{"compound": "rhombohedral CuBiC2O6", "space_group": "R-3", "method": "SevenNet-0 (machine-learned potential)", "cell volume per atom [Å³/atom]": 11.6}
{"compound": "rhombohedral NaGeI3", "space_group": "R3m", "method": "DFT (PBEsol)", "cell volume per atom [Å³/atom]": 40.5}
{"compound": "fcc Ru", "method": "DFT (r2SCAN)", "cell volume per atom [Å³/atom]": 13.6, "observed": "Ru (P63/mmc): volume = 13.57 Å³/atom (diffraction)"}
{"compound": "B20 NiSi", "method": "DFT (PBE)", "cell volume per atom [Å³/atom]": 11.6, "observed": "NiSi (Pnma): volume = 12.09 Å³/atom (diffraction)"}
{"compound": "tetragonal SnSi4C5", "space_group": "I-4m2", "system": "-1.5% biaxial strain in the (100) plane", "method": "PET-OMAD-S (machine-learned potential)", "cell volume per atom [Å³/atom]": 11.1}
{"compound": "alpha-Sn", "space_group": "Fd-3m", "method": "GFN1-xTB (tight binding)", "cell volume per atom [Å³/atom]": 34.4, "observed": "volume = 34.19 Å³/atom (diffraction)"}
{"compound": "orthorhombic InGaSe2", "space_group": "I222", "system": "+1.2% biaxial strain in the (001) plane", "method": "PET-OMAD-S (machine-learned potential)", "cell volume per atom [Å³/atom]": 24.8}
{"compound": "willemite-II Si3N4", "space_group": "I-43d", "system": "-2% uniaxial strain along [111]", "method": "DFT (r2SCAN)", "cell volume per atom [Å³/atom]": 9.4, "observed": "unstrained Si3N4 (P63/m): volume = 10.40 Å³/atom (295 K, diffraction)"}
{"compound": "orthorhombic GaBN2", "space_group": "Pmm2", "system": "at 4.5 GPa", "method": "rev-vdW-DF2", "cell volume per atom [Å³/atom]": 10.4}
{"compound": "Fe3Pd", "space_group": "P-3m1", "method": "PET-OMat-S (machine-learned potential)", "cell volume per atom [Å³/atom]": 12.0, "observed": "Fe3Pd (Pm-3m): volume = 13.91 Å³/atom (diffraction)"}
{"compound": "orthorhombic GeSiO4", "space_group": "Cmmm", "system": "+0.8% biaxial strain in the (001) plane", "method": "vdW-DF2", "cell volume per atom [Å³/atom]": 9.6}
{"compound": "orthorhombic Zn3SSe2", "space_group": "Cmc21", "system": "-1.5% biaxial strain in the (100) plane", "method": "Stillinger-Weber (force field)", "cell volume per atom [Å³/atom]": 21.5}